We ran SevenNet-0 (machine-learned potential) on ScInAl₂As₄ in I4/mmm and found that its volume is 20.7 Å³/atom.

We ran DFT-PBE on Si₂N₂O in Cmc2₁ and found that its lattice constant a is 8.966 Å, its lattice constant b is 5.548 Å, its lattice constant c is 4.896 Å, its density is 2.733 g/cm³, its mean distance to the nearest neighbour is 1.677 Å and its shortest distance from N to its first shell of neighbours is 1.733 Å. In experiments on it, a = 8.871, b = 5.491, c = 4.85 Å (diffraction, on the paper's own axes) and the density is 2.81 g/cm³ (orthorhombic, theoretical density).

We ran DFT-PBE on 14H-SiC (-0.75% equibiaxial strain in (10-10)) and found that its lattice constant c is 35.16 Å, its density is 3.212 g/cm³, its mean distance to the nearest neighbour is 1.886 Å, its shortest distance from C to its first shell of neighbours is 1.886 Å, its longest distance from C to its first shell of neighbours is 1.894 Å and its strain normal to the (10-10) plane is 0.248 %. Experimentally, unstrained SiC (4H, P63mc) has a density of 3.2 g/cm³. Experimentally, unstrained SiC (P3m1) has a = 3.08, c = 35.277 Å (diffraction).

When Ti₃NbB₄ in Pm (-3.6% (010) biaxial strain, out-of-plane dimension fixed) is calculated with DFT (r2SCAN), the density of states within about 0.2 eV of the Fermi level is 0.402 states/eV per atom.

We ran DFT-PBE on Zr₃Ge₃N₈ in R3 (+0.8% equibiaxial strain in (0001)) and found that its lattice constant a is 10.17 Å, its lattice constant c is 6.504 Å, its density is 5.165 g/cm³, its mean distance to the nearest neighbour is 1.920 Å, its shortest distance from N to its first shell of neighbours is 1.858 Å and its longest distance from N to its first shell of neighbours is 2.092 Å.

We ran DFT (LDA) on HgSnSTe in P4/mmm and found that its density of states within about 0.2 eV of the Fermi level is 0.375 states/eV per atom and its mean Fermi velocity is 7.074 10⁵ m/s.

When Sr2CaTi3O9 in Cmmm is calculated with DFT-PBE, the volume is 12.1 Å³/atom.

We ran DFT (r2SCAN) on LiAg2CrF6 in P21/c and found that its largest spin moment on one atom is 2.870 μB.

When Na₂PbCuBr₆ in Fm-3m is calculated with DFT-PBEsol, the volume is 30.9 Å³/atom.

When NaCl-type NaH (-2.25% equibiaxial strain in (001)) is calculated with PBE+D4 (remark: without LO-TO splitting), the top optical phonon is 601 cm-1. In the lab, unstrained NaH (Fm-3m) shows a highest zone-centre phonon of 500.3 cm⁻¹ (powder, zone-centre TO phonon).

When α-CsPbI₃ is calculated with GW (G0W0@LDA), the computed smallest direct gap is 1.986 eV.

When Ag3CuBr4 in R-3m is calculated with DFT (r2SCAN) (remark: doubtful), the hole mass (harmonic mean over directions) is 1.392 m_e.

When Pb₂SrHfO₆ in Fm-3m is calculated with DFT-PBEsol, the volume is 16.2 Å³/atom.

We ran PET-OMAD-S+D3(BJ) (machine-learned potential) on GaAl₆SbAs₆ in Imm2 and found that its lowest optical phonon at the zone centre (negative if imaginary) is 45.84 cm⁻¹.

When La₁₀Ge₃Si₃ in P-62m is calculated with MACE-MPA-0 (machine-learned potential), the volume is 29.3 Å³/atom.

When WNbCo₆ in P-6m2 is calculated with DFT-PBE, the volume is 11.7 Å³/atom.

When Sc₂InGaO₆ in R3 (+1.5% equibiaxial strain in (0001)) is calculated with hybrid DFT (HSE06), the computed smallest direct gap is 4.506 eV.

When AlPO₄ in I-4 is calculated with PBE+D3(BJ), the volume is 14.7 Å³/atom. In the lab, AlPO4 (P3221) shows a volume of 12.88 Å³/atom (298 K, diffraction).

We ran DFT-PBEsol on Sc₃GaAlN₅ in I4mm (+1.5% (001) biaxial strain, out-of-plane dimension fixed) and found that its computed band gap is 0.28 eV.

When LiBSe₂ in P3m1 is calculated with hybrid DFT (HSE06), the computed band gap is 0.82 eV.

When a sheet of GeSe (+3% biaxial strain in its plane) is calculated with HSEsol, the computed band gap is 1.52 eV.

When Tl₉Sb₂AsS₉ in P3m1 (+1% equibiaxial strain in (11-20)) is calculated with PET-OMAD-S (machine-learned potential), the volume is 26.6 Å³/atom.

We ran LAK on L10 FePd and found that its density of states within about 0.2 eV of the Fermi level is 0.602 states/eV per atom, its mean Fermi velocity is 5.280 10⁵ m/s, its spin polarisation near the Fermi level is -61.53 % and its largest spin moment on one atom is 3.335 μB. When it is measured, the ordered moment is 3.01 μB (for Fe, extrapolated from room temperature to 0 K, by neutron diffraction).

We ran DFT-PBEsol on BaC2 in R-3m and found that its volume is 18.5 Å³/atom.